First-principles data

r²SCAN+rVV10 predicts that tetragonal CsPbOF (space group P4/nmm, No. 129) has a magnetic moment of 0.00 μ_B/atom.
r²SCAN+rVV10 predicts that tetragonal Ag5Ga5Te6S4 (space group I-42d, No. 122) has a volumetric mass density of 5.66 g cm⁻³ and an energy of cohesion of 3.31 eV atom⁻¹.
r²SCAN gives a (11-20)-oriented surface of hexagonal Zr5CuSb3 (space group P6_3/mcm, No. 193) a γ_surf of 1.48 J m-2.
As measured, PbMo6S8 (R-3) has a volume of 18.63 Å³/atom (diffraction). LDA predicts that lead molybdenum sulfide Chevrel phase (compare: mixture) has a DFT-LDA atomic volume of 17.75 Å³/atom, a LDA formation energy of -0.797 eV atom⁻¹ and a largest atomic magnetic moment in the local density approximation of 0.00 Bohr magnetons.
RPBE gives the Rh(111)-supported Cu3Rh overlayer (strain −2%) a lowest second-layer exchange energy of 0.33 eV and an offset of OH above the linear scaling relation of -0.05 eV.
PBEsol gives SiO2: α-quartz with 1 B added, and 1 O and 1 Si removed, in charge state −1, structure 0ea300 an E_rel (start = 0) of -0.95 eV.
r²SCAN predicts that Ba2GaSbO6 (space group Fm-3m) has a magnetic moment of 0.00 μ_B/atom.
r²SCAN+D4 gives CdI2-type germanium diiodide (space group P-3m1, No. 164) a volumetric mass density of 4.99 g cm⁻³ and an E_hull (compound itself excluded from the hull) of -27 meV per atom.
r²SCAN+rVV10 gives monoclinic TlGaSi3As4 (space group C2/m, No. 12) a volumetric mass density of 4.78 g cm⁻³, an E_hull (compound itself excluded from the hull) of 47 meV per atom and an energy of cohesion of 3.69 eV atom⁻¹.
r²SCAN+rVV10 gives a (0001)-oriented surface of rhombohedral Cs2ZrB6O12 (space group R-3, No. 148) a γ_surf of 0.26 J m-2.
HSE gives monoclinic Hg3SiO5 (space group P2_1/m, No. 11) a calculated Eg^dir of 2.21 eV.
PET-MAD, harmonic, on a structure that the potential relaxed and DFT didn't gives PtSi39 (space group I-4) (element: Pt) a one-dimensional root-mean-square displacement of platinum at 298 K (MLIP) of 0.082 Å.
RPBE gives a (010)-oriented surface of monoclinic Co2Ni3Al4 (space group C2/m, No. 12) (remark: on (010), nearest to Ni) a dissociative adsorption barrier of gas-phase H2 (RPBE) of 0.26 eV, a DFT-RPBE transition state energy for dissociative chemisorption of H2 of 0.17 eV and a DFT-RPBE energy of side-by-side H2 dissociation products of -0.53 eV.
In experiments on La2Zr2O7 (Fd-3m), the volume is 14.26 Å³/atom (diffraction). r²SCAN predicts that lanthanum zirconate pyrochlore has a mean atomic volume of 14.4 Å³/atom.
r²SCAN+rVV10 predicts that trigonal TlSbO3 (space group P-31c, No. 163) has an enthalpy of formation of -1.43 eV atom⁻¹.
r²SCAN+rVV10 gives the (11-21) surface of LaRh3B2 (space group P6/mmm) a γ_surf of 1.95 J m-2.
HSE gives ScRhV2O8 (space group C2/m) a calculated Eg^dir of 3.31 eV.
GGA-PBE gives scheelite-type calcium tungsten oxide a calculated E_gap of 4.12 eV.
LDA against the same structure predicts that CrVO4-type aluminum orthophosphate (compare: structure) has a relative energy ΔE_LDA with respect to the trial's reported lower-energy structure of 2 meV per atom.
r²SCAN gives hexagonal AcPdP (space group P6_3/mmc, No. 194) a mean atomic volume of 22.8 Å³/atom.
r²SCAN+U, scaled to measurement gives orthorhombic BaCdGeS4 (space group Ama2, No. 40) (ion: Mn2+) a Mn²⁺ luminescence energy from r2SCAN+U of 1.84 eV.
r²SCAN gives tetragonal ZnSiSb2 (space group I-42d, No. 122) a r2SCAN electronic dielectric constant of 14.39.
r²SCAN gives PdAl3 (space group Cmcm) an enthalpy of formation of -0.48 eV atom⁻¹.
r²SCAN predicts that Pb3ZnGe4SiO14 (space group P3) has a calculated E_gap of 3.22 eV.